As measured, MnPt (P4/mmm) has a volume of 14.66 Å³/atom (diffraction). When MnPt (Pmma) is calculated with PBEsol, the V/N is 14.3 A^3/atom.